Q: What does LDA give for a sheet of InGe2SbS5?
A: The me* is 0.23 m_0.

Task: estimate the PBEsol result for tetragonal KLaTi2O6 (space group P4/mmm, No. 123).
Answer: theoretical VBM–CBM gap 1.90 eV

Task: estimate the revTPSS result for ZrCd2 (space group I4/mmm) (-3% biaxial strain in the (001) plane).
Answer: theoretical VBM–CBM gap 0.00 eV

Q: What does MACE-MPA-0 (machine-learned potential) give for orthorhombic Ti3VO8 (space group Cmmm, No. 65) (+2.4% (001) biaxial strain, out-of-plane dimension fixed)?
A: The elastic strain energy is 13.83 meV/atom and the direction-averaged in-plane stress σip (positive for tension) is 8.145 GPa.

Q: What does PBEsol give for tetragonal InGaO3 (space group I4/mcm, No. 140) (under 7.5 GPa pressure)?
A: The me* is 0.16 m_0.

Q: What does PET-OMAD-S (machine-learned potential) give for tetragonal TiNbRu4Al2 (space group P4/mmm, No. 123) (+1% (001) biaxial strain)?
A: The atomic volume is 14.2 Å³ per atom.

Task: estimate the r2SCAN result for orthorhombic Fe4CoNi (space group Amm2, No. 38) (+2.25% shear deformation between [010] and [100]).
Answer: DOS near EF (about ±0.2 eV) 0.682 states/eV per atom, spin polarisation near the Fermi level -59.11 % and maximum site-projected spin moment 3.053 μB

Task: estimate the PBEsol result for Zr2Ti2VN5 (space group R-3m) (+0.8% biaxial strain in the (0001) plane).
Answer: atomic volume 10.2 Å³ per atom

Q: What does PBEsol give for monoclinic ordered Sn0.375Si0.125Ge0.5 (space group Cm, No. 8) (-2.25% strain along [010], no Poisson relaxation)?
A: The mean nearest-neighbor separation is 2.510 angstrom, the distance from germanium to the closest atom in its first coordination shell is 2.462 angstrom and the longest center-to-vertex distance in the Ge coordination polyhedron is 2.637 angstrom.

Task: estimate the PET-MAD-S 1.6 (machine-learned potential) result for AlBP2 (space group P3m1) (remark: doubtful: it includes the strain energy of another functional's geometry).
Answer: formation energy from the elements 0.02 eV/atom

Task: estimate the HSE06@PBE result for trigonal ordered W0.75Mo0.25SSe (space group P3m1, No. 156) (uniaxially strained by +2.4% along [1-100]).
Answer: theoretical VBM–CBM gap 1.08 eV

Q: What does MACE-MPA-0 (machine-learned potential) give for tetragonal SrAl2ZrO6 (space group I-42m, No. 121) (remark: without LO-TO splitting)?
A: The top zone-centre optical mode is 731 cm-1.

Task: estimate the HSE06 result for Cu3BiS3 (space group P212121) (-2.4% biaxial strain in the (100) plane).
Answer: theoretical smallest direct gap 1.314 eV
Measurements on Cu3BiS3 (P212121) find a smallest direct gap of 1.18 eV (film, 80 K, optical absorption onset).

Q: What does PBE give for rhombohedral CdInAlO4 (space group R3m, No. 160) (+2.25% shear deformation between [11-20] and [0001])?
A: The theoretical smallest direct gap is 1.054 eV.

Task: estimate the r²SCAN+D3(BJ) result for orthorhombic Al3B5N8 (space group Amm2, No. 38).
Answer: atomic volume 10.9 Å³ per atom

Q: What does PET-OMat-S (machine-learned potential) give for monoclinic ordered PtGe0.25Si0.75 (space group Pm, No. 6)?
A: The atomic volume is 15.7 Å³ per atom.